## GaY2As3 [Cmcm], under 6 GPa
DFT-PBE results
average volume per atom: 26 A^3/atom

## Si2CGe [R3m], uniaxial [0001] strain of -3%
DFT (LDA) results
average volume per atom: 14 A^3/atom

## LiC [Immm]
DFT-PBE results
average volume per atom: 12 A^3/atom
experimental value: volume 11.99 Å³/atom (diffraction)

## CaSO4 [F-43m], uniaxial [111] strain of -1%
RPBE results
average volume per atom: 27 A^3/atom
experimental value: unstrained CaSO4 (Cmcm): volume 12.73 Å³/atom (diffraction)

## SnGeSe2 [Cm]
PW91 results
average volume per atom: 26 A^3/atom

## Sr2HfRuO6 [P4/mmm], +3% biaxial strain in the (110) plane
SevenNet-l3i5 (machine-learned potential) results
average volume per atom: 14 A^3/atom

## AgAu2N [P4/mmm], -1% biaxial strain in the (001) plane
DFT-PBE results
average volume per atom: 20 A^3/atom

## Ga3AlO6 [R3]
SevenNet-l3i5+D3(BJ) (machine-learned potential) results
average volume per atom: 10 A^3/atom

## PbTiCl6 [R3], +2% isotropic strain within the (0001) plane
rev-vdW-DF2 results
average volume per atom: 28 A^3/atom

## WO2 [I41/amd]
DFT (r2SCAN) results
average volume per atom: 11 A^3/atom
experimental value: WO2 (P21/c): volume 11.09 Å³/atom (diffraction)

## CrMoO6 [Cmmm]
DFT (r2SCAN) results
average volume per atom: 14 A^3/atom

## CsPbCl2Br perovskite [P4/mmm], +2.4% isotropic strain within the (100) plane
rSCAN results
average volume per atom: 40 A^3/atom

## CaGeCO [P3m1]
DFT-PBE results
average volume per atom: 18 A^3/atom

## PbSi6C7 [R3m], -0.5% isotropic strain within the (0001) plane
PET-MAD-S 1.6 (machine-learned potential) results
average volume per atom: 11 A^3/atom

## MoO3 [Ama2]
PBE+D3(BJ) results
average volume per atom: 16 A^3/atom
experimental value: MoO3 (Pnma): volume 12.69 Å³/atom (diffraction)

## Li5SbO5 [C2/m]
SevenNet-l3i5 (machine-learned potential) results
average volume per atom: 10 A^3/atom
experimental value: volume 9.64 Å³/atom (diffraction)

## BaPbHfZrO6 [Pmmm], +1.5% isotropic strain within the (001) plane
PET-OMat-S (machine-learned potential) results
average volume per atom: 15 A^3/atom

## Ta2O5 [Cm], uniaxial [001] strain of -1.6%
DFT-PBE results
average volume per atom: 13 A^3/atom
experimental value: unstrained Ta2O5 (Pmmm): volume 12.73 Å³/atom (diffraction)

## BaSrTi2O6 [Imm2]
DFT-PBEsol results
average volume per atom: 12 A^3/atom

## Lu2TaNbO8 [Immm], uniaxial [001] strain of -1.2%
PET-OMAD-S (machine-learned potential) results
average volume per atom: 13 A^3/atom

## TiWN2 [P3m1]
PET-MAD-S 1.6 (machine-learned potential) results
average volume per atom: 10 A^3/atom

## Cu2AsCl [P3m1]
DFT-PBE results
average volume per atom: 19 A^3/atom

## LiAlTe2 [I-42d]
DFT-PBE results
average volume per atom: 31 A^3/atom

## rocksalt ScN [Fm-3m]
DFT-PBEsol results
average volume per atom: 11 A^3/atom
experimental value: volume 10.94 Å³/atom (diffraction)